{"formula": "La3Cd4", "sg": "Immm", "xc": "MACE-MPA-0 (machine-learned potential)", "mean atomic volume [Å³ per atom]": 29.2}
{"formula": "KAsZr2O6", "sg": "Amm2", "case": "6 GPa", "xc": "DFT (r2SCAN)", "mean atomic volume [Å³ per atom]": 13.7}
{"formula": "MnFeCo4Ga2", "sg": "R3m", "case": "under biaxial strain of +1.2% in the (11-20) plane", "xc": "DFT-PBEsol", "mean atomic volume [Å³ per atom]": 11.4}
{"formula": "In3Al2Ga2P2As5", "sg": "Cm", "xc": "DFT (r2SCAN)", "mean atomic volume [Å³ per atom]": 24.4}
{"formula": "Nb4N3", "sg": "Cmmm", "xc": "r2SCAN-L", "mean atomic volume [Å³ per atom]": 12.0}
{"formula": "Hf4CO", "sg": "I41md", "xc": "DFT (r2SCAN)", "mean atomic volume [Å³ per atom]": 15.7}
{"formula": "C18H10Cl2N2O4", "sg": "P2_1/c", "case": "3 GPa", "xc": "r2SCAN+D3(BJ)", "mean atomic volume [Å³ per atom]": 8.8, "expt.": "C18H10Cl2N2O4 (P21/c) at ambient pressure: volume = 10.73 Å³/atom (305 K, diffraction)"}
{"formula": "Ce4Pt3AuIn2", "sg": "Amm2", "xc": "DFT (r2SCAN)", "mean atomic volume [Å³ per atom]": 23.4}
{"formula": "Fe2Pd2Ni5", "sg": "C2/m", "xc": "EAM (force field)", "mean atomic volume [Å³ per atom]": 12.1}
{"formula": "TaV2W2Si10", "sg": "I4/mmm", "xc": "DFT-PBEsol", "mean atomic volume [Å³ per atom]": 13.2}
{"formula": "Mg2GeSn3O6", "sg": "Cm", "xc": "DFT (r2SCAN)", "mean atomic volume [Å³ per atom]": 17.2}
{"formula": "Ta3ReS8", "sg": "P-6m2", "xc": "rev-vdW-DF2", "mean atomic volume [Å³ per atom]": 19.0}
{"formula": "Cs2SF2Br4", "sg": "I4/mmm", "xc": "DFT (r2SCAN)", "mean atomic volume [Å³ per atom]": 32.3}
{"formula": "Cs2Ge2Se5", "sg": "P2_1/c", "xc": "hybrid DFT (HSE06)", "mean atomic volume [Å³ per atom]": 40.2}
{"formula": "GaIn5P3Sb3", "sg": "Pmm2", "xc": "DFT (r2SCAN)", "mean atomic volume [Å³ per atom]": 29.2}
{"formula": "YSc2AlN4", "sg": "C2/m", "case": "+1% biaxial strain in the (010) plane", "xc": "DFT (r2SCAN)", "mean atomic volume [Å³ per atom]": 11.8}